First-principles data

According to r2SCAN meta-GGA, GdLuCu2O2S2 in P4mm has a maximum sphere-projected spin moment of 6.84 μB. At the r2SCAN meta-GGA level, YbWN3 in C2/c shows a maximum sphere-projected spin moment of 0.87 μB. At the r²SCAN+U level, Li2Cr3NbO8 in P63mc shows a maximum sphere-projected spin moment of 2.40 μB and an energy change from the most favourable altermagnetic order to the most favourable competing order of -1.9 meV per magnetic atom. According to r²SCAN+U, SrCuTeO5 in C2/c has a maximum sphere-projected spin moment of 0.71 μB. At the r2SCAN meta-GGA level, BaSb(PO4)2 in P-3 shows a maximum sphere-projected spin moment of 0.19 μB. At the r2SCAN meta-GGA level, AgPtSbO6 in P-31c shows a maximum sphere-projected spin moment of 0.45 μB, a mean spin splitting ⟨ΔE_s⟩ of the filled bands (topmost 1 eV) of 0.030 eV, an average spin splitting within 1 eV above the conduction band minimum of 0.027 eV, a maximal spin polarization P of the charge current of 0.0 % and an energy change from the most favourable altermagnetic order to the most favourable competing order of 11 meV per magnetic atom. According to r2SCAN meta-GGA, Cr2MnCo5 in I4/mmm has a maximum sphere-projected spin moment of 3.34 μB. According to r2SCAN meta-GGA, ScCrB4 in Pbam has a maximum sphere-projected spin moment of 1.43 μB and an energy change from the most favourable altermagnetic order to the most favourable competing order of -155 meV per magnetic atom. According to r²SCAN+rVV10, ScUS4 in C2/m has a maximum sphere-projected spin moment of 1.19 μB. In the lab, NaCu2O2 (Pnma) shows an ordered moment of 0.56 μB (orthorhombic, powder, for Cu, neutron diffraction). At the r²SCAN+U level, NaCu2O2 in Pnma shows a maximum sphere-projected spin moment of 0.64 μB and an energy change from the most favourable altermagnetic order to the most favourable competing order of -1.1 meV per magnetic atom. At the r²SCAN+U level, SrBiFeO4 in P21/m shows a maximum sphere-projected spin moment of 3.69 μB. At the r2SCAN meta-GGA level, CrFeNi2 in I4/mmm shows a maximum sphere-projected spin moment of 3.01 μB. At the r2SCAN meta-GGA level, V2FePt in P4/mmm shows a maximum sphere-projected spin moment of 1.62 μB. According to r²SCAN+U+rVV10, Co(H2SeO3)2Cl2·2H2O in P21/c has a maximum sphere-projected spin moment of 2.61 μB and an energy change from the most favourable altermagnetic order to the most favourable competing order of -1.2 meV per magnetic atom. At the r2SCAN meta-GGA level, Gd5Sn3O in P63/mcm shows a maximum sphere-projected spin moment of 7.31 μB and an energy change from the most favourable altermagnetic order to the most favourable competing order of -30 meV per magnetic atom. According to r2SCAN meta-GGA, FeCoSn4 in I422 has a maximum sphere-projected spin moment of 2.53 μB.